Simulation summary

r2SCAN+D3(BJ) predicts that GaO$_{4}$Ta (space group F-43m, no. 216) has a static dielectric constant κ of 3.8. GGA-PBEsol predicts that InAl2P2Sb (space group Cm) (remark: doubtful) has a static dielectric constant κ of 13.1. r²SCAN gives post-perovskite GeMgO$_{3}$ (space group Cmcm, no. 63) a static dielectric constant κ of 20.5. Measurements on GeMgO3 (Pbca) find a static permittivity of 6.8 (polycrystal, microwave dielectric measurement). r²SCAN predicts that NbRb$_{3}$SeTe$_{3}$ (space group R3m, no. 160) (under biaxial strain of -2.4% in the (0001) plane) has a static dielectric constant κ of 8.3. GGA-PBEsol predicts that ZnAl2GeO6 (space group R3) (on the lattice of ZnAl2SnO6) has a static dielectric constant κ of 16.3. DFT-LDA gives NaCl-type BrTl a static dielectric constant κ of 17.2. In experiments on BrTl (cubic, Pm-3m), the static permittivity is 29.8 (298 K). GGA-PBEsol gives GaNaSTe (space group Cc, no. 9) a static dielectric constant κ of 10.5. GGA-PBEsol predicts that CdHfIn$_{2}$O$_{6}$ (space group R3, no. 146) (with the lattice vectors of CdIn$_{2}$GeO$_{6}$) has a static dielectric constant κ of 12.9. GGA-PBEsol gives GaIn$_{2}$LuO$_{6}$ (space group P-6m2, no. 187) a static dielectric constant κ of 28.3. GGA-PBEsol gives CaGeO$_{5}$Zr (space group C2/c, no. 15) (ε$_{biax}$ = +1.6% in the (001) plane, all other strains zero) a static dielectric constant κ of 26.4. GGA-PBEsol gives KLu$_{2}$NbO$_{6}$ (space group R3, no. 146) a static dielectric constant κ of 15.0. r²SCAN gives Al$_{3}$As$_{2}$Ga$_{2}$P$_{3}$ (space group R3m, no. 160) (under biaxial strain of +0.5% in the (0001) plane) a static dielectric constant κ of 10.8. GGA-PBEsol gives Li$_{7}$O$_{6}$Ta (space group R3, no. 146) (+2.4% uniaxial deformation along [0001], cell otherwise fixed) a static dielectric constant κ of 14.3. r²SCAN gives BeHgS$_{3}$Zn (space group Imm2, no. 44) (under biaxial strain of -0.75% in the (100) plane) a static dielectric constant κ of 14.4. GGA-PBEsol gives CaS2 (space group I4/mcm) a static dielectric constant κ of 11.3. GGA-PBEsol gives Br$_{2}$Cl$_{4}$Cs$_{2}$Hf (space group C2/m, no. 12) (under biaxial strain of +2% in the (100) plane) a static dielectric constant κ of 8.1. r2SCAN+D3(BJ) gives Mg2SnSiN4 (space group I-42m) (-1.5% uniaxial strain along [100]) a static dielectric constant κ of 8.8. GGA-PBEsol gives As$_{7}$P$_{5}$Ru$_{3}$ (space group P1, no. 1) (remark: doubtful) a static dielectric constant κ of 25.9. r²SCAN gives Cs$_{2}$InO$_{4}$Tl (space group P2/m, no. 10) a static dielectric constant κ of 15.0. GGA-PBEsol gives Ba$_{2}$O$_{4}$Sn (space group Fddd, no. 70) a static dielectric constant κ of 11.1. r²SCAN gives BeCu2Br4 (space group I-42m) a static dielectric constant κ of 5.8. GGA-PBEsol gives Zn3PI3 (space group Pm) (-3.6% uniaxial strain along [100]) a static dielectric constant κ of 9.4. GGA-PBEsol predicts that In$_{2}$Te$_{5}$ (space group I4/m, no. 87) (remark: doubtful) has a static dielectric constant κ of 24.6. GGA-PBEsol gives AlIn$_{2}$N$_{4}$Sc (space group C2/m, no. 12) a static dielectric constant κ of 41.4.